Calculated properties

When RbLaTiO4 [I4mm] (-2.4% biaxial strain in the (100) plane, other dimensions held) is calculated with DFT (PBEsol), the strain-induced change in total energy is 10.47 meV atom⁻¹ and the avg. in-plane stress (+ = tension) is -4.245 GPa. We ran DFT (PBEsol) on CsCl-type LiHg [#221] (ε_[110] = -0.75%, uniaxial) (remark: without LO-TO splitting) and found that its maximum zone-center phonon frequency (no LO-TO splitting) is 283 1/cm. When B2 RuAl [Pm-3m] is calculated with DFT (PBE), the mean atomic volume is 13.5 A^3/atom. When RuAl (Pm-3m) is measured, the volume is 13.39 Å³/atom (diffraction). We ran SevenNet-0 (machine-learned potential) on corundum (Al2O3) (ε_biax = -3.6% in the (0001) plane, all other strains zero) and found that its strain-induced change in total energy is 46.56 meV atom⁻¹ and its avg. in-plane stress (+ = tension) is -25.64 GPa. We ran DFT (PBEsol) on ScNbNi2 [Pm] (-2.4% uniaxial strain along [100]) and found that its mean atomic volume is 14.6 A^3/atom. We ran SCAN on alpha-B6O and found that its average electron effective mass is 0.33 m_e. We ran r2SCAN meta-GGA on Hg4SSeTe2 [#156] (ε_[0001] = +1.6%, uniaxial) and found that its mean atomic volume is 31.9 A^3/atom. We ran DFT (PBEsol) on CdInAlO4 [#160] ((0001) in-plane biaxial strain of +1.5%) and found that its mean atomic volume is 12.5 A^3/atom. When MgGeN2 [#156] is calculated with PET-OMAD-S (machine-learned potential), the mean atomic volume is 12.0 A^3/atom. When ordered Cd0.875Hg0.125S [#8] (ε_biax = +2% in the (010) plane, all other strains zero) is calculated with DFT (PBEsol), the average nearest-neighbor distance ⟨d_NN⟩ is 2.557 Å, the min. Hg–1NN distance is 2.578 Å and the distance from Hg to its farthest first-shell neighbor is 2.586 Å. We ran DFT (PBEsol) on GaPO4 [#82] (ε_[110] = +3.6%, uniaxial) and found that its average electron effective mass is 0.57 m_e. We ran MACE-MPA-0 (machine-learned potential) on PbSc2NbO6 [R32] and found that its mean atomic volume is 13.4 A^3/atom.